Crystal; Space group; System; observed; Functional; Remark; Result
MoSnSe4; P-6m2, #187; -; -; PBE+D3(BJ); -; energy of formation -0.29 eV per atom
Ba2HfRuO6; P4/mmm; -1.6% biaxial strain in the (001) plane; -; LAK; not the ground state; net moment 0.20 μB per atom
TiGeO4; P2_1/c, #14; -; -; PBE; -; mean electron mass 1.27 electron masses
alpha-PbO2-type SnO2; Pbcn; +2% biaxial strain in the (010) plane; unstrained SnO2 (P42/mnm): static permittivity 9 (ceramic); PBEsol; doubtful; static permittivity 13.3
CaSb2Co2O7; C2, #5; -; -; PBE+U; -; "lattice constant a 9.507 Å; lattice constant b 5.336 Å; lattice constant c 8.332 Å; β of the conventional cell 111.8 °"
GeSi6C7; R3m, #160; -0.5% uniaxial strain along [11-20]; -; HSE06+D3(BJ); -; theoretical band gap 2.52 eV
ordered Al1.5Ga0.5O3; Cm, #8; -3% biaxial strain in the (010) plane; -; PET-MAD-S 1.6 (machine-learned potential); without LO-TO splitting; top optical phonon 873 cm⁻¹
calcium manganite; I4/mcm, #140; -; -; PBE; -; volume 10.5 Å³ per atom
SrPdGa3; Cmcm; +2% uniaxial strain along [100]; -; PBEsol; -; volume 20.0 Å³ per atom
ordered Cs0.5Rb0.5Br; P-3m1, #164; -; -; GW (G0W0@PBE); -; theoretical smallest direct gap 6.843 eV
SnPtS3Se; P3m1, #156; -2.4% biaxial strain in the (0001) plane, other dimensions held; -; HSE06; -; theoretical band gap 1.28 eV
Nb3AsP2; Cm, #8; Cm order with 50% unlike pairs; -; SevenNet-0 (machine-learned potential); -; energy relative to the Cm order with 42% unlike pairs 3.103 meV/atom
AlCNi3; Pm-3m; -0.75% biaxial strain in the (001) plane; -; MACE-MPA-0 (machine-learned potential); -; "energy relative to the unstrained cell 1.413 meV/atom; mean in-plane stress, positive in tension -2.865 GPa"
HfFeH2; Cmmm, #65; -; -; PBEsol; doubtful; theoretical band gap 0.00 eV
WTeO6; P4/mmm, #123; at 10 GPa; -; r²SCAN; -; change in volume -3.865 %
CuPt-ordered In0.5Ga0.5P; R3m, #160; -1% biaxial strain in the (0001) plane; unstrained In0.5Ga0.5P (CuPt-ordered, R3m): band gap 1.85 eV (298 K, ordered alloy, smallest gap observed); PBEsol; -; theoretical band gap 0.50 eV
RuCo2Ni2Si10; R-3m; +1% biaxial strain in the (0001) plane; -; PBEsol; -; "density of states within about 0.4 eV of the Fermi level 0.276 states/eV per atom; energy relative to the unstrained cell 2.673 meV/atom; mean in-plane stress, positive in tension 3.237 GPa"
NaSnP; P63mc; +3% biaxial strain in the (10-10) plane; -; GW (G0W0@PBE); -; theoretical smallest direct gap 1.305 eV
Li2CuGaAs2; R3m, #160; at 10 GPa; -; PBE; -; volume 15.4 Å³ per atom
MnFe7; P2/m, #10; +3% biaxial strain in the (001) plane; -; WC; -; net moment 2.05 μB per atom
IrRh2Co9; P-62m, #189; +1.5% biaxial strain in the (0001) plane; -; PBE; -; theoretical band gap 0.00 eV
rutile magnesium fluoride; -; +1% biaxial strain in the (001) plane, other dimensions held; -; LDA; -; "energy relative to the unstrained cell 1.583 meV/atom; mean in-plane stress, positive in tension 2.312 GPa"
α-quartz silica; P3_221, #154; +1.2% biaxial strain in the (10-10) plane; -; PBE; doubtful; strain normal to the (10-10) plane -0.199 %
YSc2N3; P-3m1, #164; -2.4% biaxial strain in the (0001) plane; -; PBE; -; "energy relative to the unstrained cell 20.33 meV/atom; mean in-plane stress, positive in tension -10.99 GPa"
anti-CdCl2-type cesium oxide; R-3m, #166; -1.5% biaxial strain in the (0001) plane; unstrained Cs2O (R-3m): volume 33.10 Å³/atom (diffraction); r²SCAN; -; volume 33.9 Å³ per atom
B2NP; P-6m2, #187; on the lattice of B2NAs; -; LDA; -; lowest optical phonon at the zone centre (negative if imaginary) -113.1 cm⁻¹
ordered Nb0.5Ta0.5C; P4/mmm, #123; -; -; PW91; -; theoretical band gap 0.00 eV
rhombohedral graphite (carbon); -; started as R-3m (form 2); -; rev-vdW-DF2; -; energy relative to the P63/mmc structure 0.15 meV/atom
TaNbO5; I4mm; -; -; PBEsol; -; volume 19.1 Å³ per atom
HfZr3Se8; I-42m; -; -; MACE-MPA-0 (machine-learned potential); -; energy of formation -1.06 eV per atom
YScO3; Pnma; -; density 4.931 g/cm³ (perovskite, from unit-cell volume); PBE; -; "density 4.825 g/cm³; mean distance to the nearest neighbour 2.132 Å; lattice constant a 5.741 Å; lattice constant b 7.995 Å; lattice constant c 5.454 Å; shortest distance from Sc to another atom 2.093 Å"
WMoSe4; -; sheet, +2% biaxial strain in its plane; -; PBE; -; mean electron mass 0.40 electron masses